DFT results

| compound | symmetry | case | theory | remark | result | lab value |
|---|---|---|---|---|---|---|
| Na2ZnTaO4 | P-6m2 | - | SevenNet-l3i5 (machine-learned potential) | - | lowest zone-center optical phonon frequency (negative if imaginary) 36.66 cm-1 | - |
| cubic GaN | - | - | DFT (PBE) | - | ε∞ (isotropic average) 6.190; n_avg (long-wavelength limit, mean over directions) 2.488; linear birefringence (e-ray index minus o-ray index) 0.000 | electronic permittivity 5.3 (zincblende, 300 K), refractive index 2.5 (zincblende, at 413 nm) |
| Bi2CoNiO6 | P4mm | - | DFT-LDA | - | DOS near EF (about ±0.2 eV) 0.724 states/eV per atom; maximum local spin moment 0.000 Bohr magnetons | - |
| Ba2CaSi6 | P-3m1 | - | PET-OMat-S (machine-learned potential) | without LO-TO splitting | maximum zone-center phonon frequency (no LO-TO splitting) 418 cm-1 | - |
| NbWO5 | Amm2 | - | DFT (PBEsol) | - | volume 13 Å³/atom | - |
| WMo3N4 | P-6m2 | +3% biaxial strain in the (0001) plane, other dimensions held | MACE-MPA-0 (machine-learned potential) | - | strain energy per atom 48.29 meV/atom; direction-averaged in-plane stress σip (positive for tension) 23.40 GPa | - |
| inverse perovskite Ba3PbO | - | - | DFT (PBEsol) | - | polycrystalline P-wave velocity 3.410 km/s; polycrystalline transverse sound velocity 2.043 km/s; Debye temperature ΘD from the average sound velocity 211.1 K | - |
| scheelite-type NaO4I | I41/a | at 6 GPa | DFT (PBE) | without LO-TO splitting | maximum zone-center phonon frequency (no LO-TO splitting) 814 cm-1 | NaO4I (I41/a) at ambient pressure: highest zone-centre phonon 847.3 cm⁻¹ (powder, 293 K, Raman) |